Simulation summary

Q: What does VASP (PBEsol with hybrid band edges) give for SnS containing 10^18.6 Na atoms/cm³, grown at 300 °C and anion richness 1 (0 = anion-poor, 1 = anion-rich)?
A: The log10 of the hole concentration in cm⁻³ is 18.64, the acceptor ionization energy is 0.00140 eV, the log₁₀ of the solubility C_sol in cm⁻³ is 19.70 and the chemical potential excess over saturation is -0.266 eV.

Task: estimate the r²SCAN result for Rh2NdGe2 (I4/mmm, #139).
Answer: average volume per atom 18.1 Å3/atom
In experiments on Rh2NdGe2 (I4/mmm), the volume is 17.87 Å³/atom (diffraction).

Task: estimate the r2SCAN+U result for LiCrVO4 (Imma).
Answer: average volume per atom 10.1 Å3/atom

Task: estimate the VASP (PBEsol, Makov-Payne) result for threefold vacancy beside Sr in polar HfO2 at Δμ(O) = −2 eV.
Answer: first-electron trap depth 1.15 eV, relaxation energy of the first added electron 1.02 eV and E_bind 2.30 eV

Task: estimate the r2SCAN+rVV10 result for Th3N3Te2 (I4/mmm, #139).
Answer: net magnetization 0.00 μ_B/atom

Task: estimate the r²SCAN result for Ti3N2 (I4/mmm, #139).
Answer: volumetric mass density 5.09 g cm⁻³, energy relative to the most stable decomposition products 45 meV/atom, atomisation energy per atom 6.36 eV atom⁻¹ and DOS at the Fermi level 0.39 per eV per atom

Task: estimate the r2SCAN+D4 result for WO2Cl2 (Pmc21, #26).
Answer: average volume per atom 23.7 Å3/atom

Task: estimate the r²SCAN result for RhNa3Cl6 (P-31c, #163).
Answer: average volume per atom 24.0 Å3/atom

Q: What does r²SCAN give for ScYSrO4 (P4122, #91)?
A: The average volume per atom is 15.4 Å3/atom.

Q: What does r²SCAN give for V3B4As (P-6m2, #187)?
A: The average volume per atom is 9.4 Å3/atom.

Q: What does RPBE give for the (11-21) surface of ScOsGe (P-62m)?
A: The RPBE molecular adsorption energy of N2 is -0.42 eV.

Task: estimate the HSE06 result for LiRbSe (P4/nmm, #129).
Answer: theoretical band gap 3.37 eV

Task: estimate the r²SCAN result for NbAlBa2O6 (Fm-3m, #225).
Answer: theoretical band gap 3.48 eV

Task: estimate the PBE result for the (001) surface of BaY3In4 (P4/mmm).
Answer: vacuum work function 1.99 eV

Task: estimate the r²SCAN result for PaAcO4 (R-3m, #166).
Answer: volumetric mass density 9.69 g cm⁻³, energy relative to the most stable decomposition products -113 meV/atom and atomisation energy per atom 7.49 eV atom⁻¹

Q: What does r2SCAN+rVV10 give for As4TeSe5 (P21)?
A: The net magnetization is 0.00 μ_B/atom.